Computed values

Formula; Space group; Case; Functional; Remark; Result; expt.
Er2Fe2CoSn5; Ibam, orthorhombic; -; GGA-PBE; -; formation energy per atom -0.21 eV atom⁻¹; -
TiV3O8; P2/m; +1% biaxial strain in the (001) plane, other dimensions held; rSCAN; -; calculated E_gap 0.00 eV; -
PbGe4Si7; Cm; -; SevenNet-0 (machine-learned potential); -; formation energy per atom 0.12 eV atom⁻¹; -
ordered Cd0.25Zn0.75O; P3m1, trigonal; uniaxial ε_[0001] = +4.5%, ε⊥ = 0; GLLB-SC; -; calculated smallest valence-to-conduction band gap at the same k-point 1.323 eV; Cd0.25Zn0.75O (alloy, P63mc): band gap 2.46 eV (film, near-band-edge luminescence)
Hf2ZrSnSe8; P2/m, monoclinic; -; vdW-DF-C09; -; formation energy per atom -1.12 eV atom⁻¹; -
NiCuIn4; I422; -; PET-OMat-S (machine-learned potential); -; formation energy per atom -0.05 eV atom⁻¹; -
NaBiTi2O6; P4/mmm, tetragonal; -; GGA-PBE; -; volume per atom 11.9 Å³ per atom; -
SrSi2; P-3m1, trigonal; -; WC; -; compression modulus 58 GPa; SrSi2 (SrSi2 type, P4332): bulk modulus 50.3 GPa
C; Fd-3m, cubic; -2% biaxial strain parallel to (001); DFT-LDA; -; "total energy per atom referenced to zero strain 16.93 meV atom⁻¹; avg. in-plane stress (+ = tension) -25.21 GPa"; -
Mn3Ge; Pm-3n, cubic; -; GGA-PBEsol; -; magnetic moment per atom 0.55 Bohr magnetons per atom; Mn3Ge (D0_22, I4/mmm): saturation moment per atom 0.23 μB (298 K, composition Mn3.4Ge)
TaNi3; I4/mmm, tetragonal; lattice parameters set to TaPd3 values; GGA-PBE; -; "electronic density of states near the Fermi level (within about 0.2 eV) 0.516 states/eV per atom; average Fermi velocity 3.499 10⁵ m/s; maximum local spin moment 0.000 μB"; -
RuCu3Al8; C222, orthorhombic; +2% biaxial strain parallel to (010); GGA-PBE; -; electronic density of states near the Fermi level (within about 0.4 eV) 0.404 states/eV per atom; -
ordered GaP0.5Sb0.5; P3m1, trigonal; -; revTPSS; -; volume per atom 24.4 Å³ per atom; -
RuFe2Pt; P4/mmm, tetragonal; -; GGA-PBEsol; -; calculated E_gap 0.00 eV; -
InB5P6; Amm2, orthorhombic; -; PET-OMAD-S (machine-learned potential); doubtful: it includes the strain energy of another functional's geometry; formation energy per atom 0.30 eV atom⁻¹; -
HfTi2NbN4; Pmm2, orthorhombic; pressure: 4.5 GPa; GGA-PBEsol; -; electronic density of states near the Fermi level (within about 0.2 eV) 0.375 states/eV per atom; -